{"compound": "Pb2LuSbO6", "space_group": "C2/c", "method": "DFT-r2SCAN", "formation energy per atom [eV atom⁻¹]": -2.06}
{"compound": "CaLaSb", "space_group": "I4/mmm", "method": "r2SCAN+rVV10", "formation energy per atom [eV atom⁻¹]": -1.07}
{"compound": "MgFe2B2", "space_group": "I4/mmm", "method": "DFT-r2SCAN", "formation energy per atom [eV atom⁻¹]": -0.12}
{"compound": "CsB(OH)4·2H2O", "space_group": "P-421c", "method": "DFT-r2SCAN", "formation energy per atom [eV atom⁻¹]": -1.43}
{"compound": "TiNb2O3", "space_group": "P4/mmm", "method": "DFT-r2SCAN", "formation energy per atom [eV atom⁻¹]": -2.41}
{"compound": "TiTaB2", "space_group": "P-1", "system": "non-spin-polarized", "method": "DFT-r2SCAN", "formation energy per atom [eV atom⁻¹]": -0.92}
{"compound": "LiCa", "space_group": "Pm-3m", "method": "DFT-PBEsol", "formation energy per atom [eV atom⁻¹]": 0.01}
{"compound": "Sr2Au2GaSi", "space_group": "P-6m2", "method": "DFT-r2SCAN", "formation energy per atom [eV atom⁻¹]": -0.69}
{"compound": "Pd3S", "space_group": "Cmcm", "method": "r2SCAN+rVV10", "formation energy per atom [eV atom⁻¹]": -0.27}
{"compound": "In2TaMoS4", "space_group": "P-6m2", "method": "rev-vdW-DF2", "formation energy per atom [eV atom⁻¹]": -0.81}
{"compound": "RbIrS2", "space_group": "R-3m", "method": "r2SCAN+rVV10", "formation energy per atom [eV atom⁻¹]": -0.85}
{"compound": "Pd2PtCd", "space_group": "P4/mmm", "method": "DFT-r2SCAN", "formation energy per atom [eV atom⁻¹]": -0.27}
{"compound": "PtHg4", "space_group": "Im-3m", "method": "DFT-r2SCAN", "formation energy per atom [eV atom⁻¹]": -0.15, "expt.": "formation enthalpy -82 kJ/mol (quoted)"}
{"compound": "BaCaTi2N4", "space_group": "P4mm", "method": "DFT-r2SCAN", "formation energy per atom [eV atom⁻¹]": -1.53}
{"compound": "In2AlAsTe3", "space_group": "Pmm2", "method": "DFT-HSE06", "formation energy per atom [eV atom⁻¹]": -0.45}
{"compound": "Cs3SbBr6", "space_group": "Fm-3m", "method": "r2SCAN+rVV10", "formation energy per atom [eV atom⁻¹]": -1.46}
{"compound": "Li2NiP", "space_group": "P63/mmc", "method": "DFT-PBE", "formation energy per atom [eV atom⁻¹]": -0.62}
{"compound": "In2Te3S2", "space_group": "Cmc21", "method": "r2SCAN+rVV10", "formation energy per atom [eV atom⁻¹]": -0.42}
{"compound": "Bi4SiTe5", "space_group": "I4/m", "method": "DFT-r2SCAN", "formation energy per atom [eV atom⁻¹]": 0.06}
{"compound": "Th2Si(P2O7)3", "space_group": "P-1", "method": "DFT-PBEsol", "formation energy per atom [eV atom⁻¹]": -2.65}
{"compound": "Sr2Bi2IBr", "space_group": "P4/nmm", "method": "rev-vdW-DF2", "formation energy per atom [eV atom⁻¹]": -1.32}
{"compound": "Na3TbHg2Pb2", "space_group": "Fmmm", "method": "DFT-r2SCAN", "formation energy per atom [eV atom⁻¹]": -0.37}
{"compound": "BaTaNF4", "space_group": "P4", "method": "DFT-r2SCAN", "formation energy per atom [eV atom⁻¹]": -3.17}
{"compound": "RhIr8Pt", "space_group": "P4/m", "method": "DFT-r2SCAN", "formation energy per atom [eV atom⁻¹]": 0.02}